Task: estimate the PBE0@PBE result for GaAlPSb(11-20) in R3m, #160 (8.2 Å film).
Answer: calculated band gap 2.07 eV

In experiments on MnCo2Ge (Fm-3m), the band gap is 0 eV (L21 Heusler, metallic, no gap).
Task: estimate the GGA-PBEsol result for Heusler MnCo2Ge.
Answer: calculated band gap 0.00 eV

Measurements on bulk CdSnAs2 (chalcopyrite, I-42d) find a band gap of 0.26 eV.
Q: What does GGA-PBE give for chalcopyrite CdSnAs2(110) (8.6 Å film)?
A: The calculated band gap is 0.63 eV.

Experimentally, PbO (Pbcm) has a band gap of 2.7 eV (at an unstated temperature).
Q: What does PBE0@PBE give for beta-PbO in Pbcm, #57?
A: The calculated band gap is 3.71 eV.

Task: estimate the r²SCAN result for the (010) surface of TiMo in Cmmm (13.8 Å film).
Answer: calculated band gap 0.00 eV

Q: What does GGA-PBEsol give for a (001) film of TaW2 (about 14 Å thick ({110} on the underlying cubic axes), with Nb for the outermost W)?
A: The calculated band gap is 0.00 eV.

In the lab, GaTe (P63/mmc) shows a smallest direct gap of 1.45 eV (film, optical transmission).
Task: estimate the optB86b-vdW result for a two-dimensional (2D) nanosheet of hexagonal GaTe (4 layers).
Answer: calculated band gap 0.33 eV

Task: estimate the HSE06@PBE result for ZnCdAl4O8 (zinc cadmium aluminum oxide) in F-43m, #216.
Answer: calculated band gap 4.75 eV

Q: What does GGA-PBE give for a (100)-oriented surface of LiBaGaP2 (lithium barium gallium phosphide) in I-4m2, #119 (6.0 Å film)?
A: The calculated band gap is 0.00 eV.

In the lab, CaCl2 (Pnnm) shows a band gap of 10.5 eV (single crystal, XPS and quantum yield).
Q: What does rev-vdW-DF2 give for CaCl2 in Fm-3m?
A: The calculated band gap is 4.75 eV.

Task: estimate the HSE06@PBE result for GaAl2As3 in I-4m2.
Answer: calculated band gap 1.98 eV

Task: estimate the B3LYP result for Ti3VO8 (titanium vanadium oxide) in Cm, #8.
Answer: calculated band gap 2.95 eV

Q: What does HSE06@PBE give for the (11-20) surface of SrSnMoO6 in P312 (10.7 Å film)?
A: The calculated band gap is 3.49 eV.

In the lab, InS (orthorhombic, Pnnm) shows a band gap of 1.9 eV.
Task: estimate the mBJ result for InS in I4/mcm.
Answer: calculated band gap 0.74 eV

Q: What does GGA-PBEsol give for ordered W0.5Mo0.5(100) in Cmmm, #65 (6.3 Å film)?
A: The calculated band gap is 0.00 eV.

Experimentally, bulk YTaO4 (P2/c) has a band gap of 5.1 eV (powder, absorption edge and luminescence excitation).
Task: estimate the HSE06@PBE result for M'-type YTaO4(010) (16.6 Å film).
Answer: calculated band gap 5.99 eV

Task: estimate the r²SCAN result for Ag8OF3 in P-3m1, #164.
Answer: calculated band gap 0.00 eV

Task: estimate the r²SCAN result for Ca4BiSbO in I4mm, #107.
Answer: calculated band gap 1.20 eV

Experimentally, bulk Bi2Se2Te (alloy, R-3m) has a band gap of 0.25 eV (ARPES at 10-80 K).
Q: What does PBE+D3(BJ) give for a two-dimensional (2D) nanosheet of tetradymite-type Bi2Se2Te (3 layers)?
A: The calculated band gap is 0.63 eV.

When bulk MoP (P-6m2) is measured, the band gap is 0 eV (a metal, no gap).
Q: What does RPBE give for a (11-20)-oriented surface of MoP (molybdenum phosphide) in P-6m2, #187 (11.3 Å film)?
A: The calculated band gap is 0.00 eV.

Q: What does LDA give for Rb2PtS2 (rubidium platinum sulfide) in Immm, #71?
A: The calculated band gap is 1.03 eV.

Task: estimate the HSE06@PBE result for ordered Ge0.5Si0.5O2(001) in P21, #4 (14.1 Å film).
Answer: calculated band gap 4.58 eV

In the lab, Bi (R-3m) shows a smallest direct gap of 0.01 eV (semimetal, gap at L point, approximate).
Task: estimate the PW91 result for rhombohedral Bi.
Answer: calculated band gap 0.00 eV

Task: estimate the HSE result for a (110)-oriented surface of OsRuAs4 (osmium ruthenium arsenide) in P2/m, #10 (8.0 Å film).
Answer: calculated band gap 0.00 eV

Task: estimate the r²SCAN result for InGaAl2O6 (indium gallium aluminum oxide) in R3, #146.
Answer: calculated band gap 3.63 eV

Experimentally, bulk CuInS2 (chalcopyrite, I-42d) has a band gap of 1.53 eV (300 K).
Task: estimate the HSE result for chalcopyrite CuInS2(110) in I-42d, #122 (5.9 Å film).
Answer: calculated band gap 1.98 eV

Q: What does HSE06@PBE give for antifluorite K2Te(111) (4.8 Å film)?
A: The calculated band gap is 2.59 eV.

In the lab, bulk AgP2BiSe6 (R-3) shows a band gap of 1.44 eV (single crystal, optical transmission).
Task: estimate the HSE06@PBE result for a two-dimensional (2D) nanosheet of AgP2BiSe6 in R-3, #148 (1 layer).
Answer: calculated band gap 2.53 eV

Q: What does r²SCAN give for a (001) film of MgS (about 10 Å thick, with Ca for the outermost Mg)?
A: The calculated band gap is 3.10 eV.

Q: What does PW91 give for ordered CsCl0.5I0.5(11-20) in R-3m, #166 (10.0 Å film)?
A: The calculated band gap is 3.66 eV.

Q: What does rVV10 give for ordered Hf0.5Ti0.5Se2 in C2/m, #12?
A: The calculated band gap is 0.00 eV.

Experimentally, bulk ZnSe (wurtzite, P63mc) has a band gap of 2.8 eV.
Task: estimate the GGA-PBE result for wurtzite ZnSe(11-20) in P63mc, #186 (8.1 Å film).
Answer: calculated band gap 2.07 eV